Simulation summary

Crystal; Symmetry; Case; lab value; Functional; Remark; Result
wolframite-type nickel molybdate; P2/c; -; band gap = 1.7 eV (polycrystal, 295 K, optical reflectance edge); HSEsol; not the ground state; theoretical E_g 2.85 eV
V₂WN; C2/m; -; -; PET-OMat-S (machine-learned potential); -; bulk elastic modulus 256 GPa
Pt₂NiRu; Fm3̄m; on the lattice of RuNiAl2; -; PET-OMat-S (machine-learned potential); -; "single-crystal elastic constant C11 232.1 GPa; single-crystal elastic constant C12 478.6 GPa; single-crystal elastic constant C44 191.4 GPa"
Ru₂Ni₂Sr₂Si₃Ge; C2; +1.5% biaxial strain in the (001) plane, other dimensions held; -; GGA-PBEsol; -; lowest q = 0 optical phonon frequency ν_opt (minus sign if imaginary) 107.1 1/cm
Cs4KRb3Te4; P-43m; -; -; GGA-PBEsol; -; mean atomic volume 52.9 Å³ per atom
W6IrNi; Pm-3; -; -; HSE06 hybrid DFT; -; electronic density of states near the Fermi level (within about 0.2 eV) 0.909 states/eV per atom
HgBeZn2S2Se2; P2; +3% shear strain between [001] and [010]; -; HSE06 hybrid DFT; -; "theoretical minimum direct band gap 2.072 eV; E_strain 2.456 meV/atom; shear stress 1.233 GPa"
Ge₃Si₁₁; R3m; +0.8% uniaxial strain along [1-100]; -; r2SCAN meta-GGA; without LO-TO splitting; highest optical phonon frequency at Γ 502 1/cm
RuWVTa; P4mm; -4.5% uniaxial strain along [110]; -; rVV10; -; "electronic density of states near the Fermi level (within about 0.2 eV) 0.529 states/eV per atom; average v_F 3.234 10⁵ m/s; E_strain 26.01 meV/atom; axial stress under uniaxial loading (tensile positive) -11.54 GPa"
PbGeS₂; Amm2; -; -; HSE06 hybrid DFT; -; theoretical minimum direct band gap 1.522 eV
BiAuSr₂O₆; C2/m; -; -; r2SCAN meta-GGA; without LO-TO splitting; highest optical phonon frequency at Γ 679 1/cm
Y2NO; R-3m; on the lattice of Sc2NO; -; GGA-PBEsol; -; electron-phonon resistivity at 300 K 6.1 μΩ cm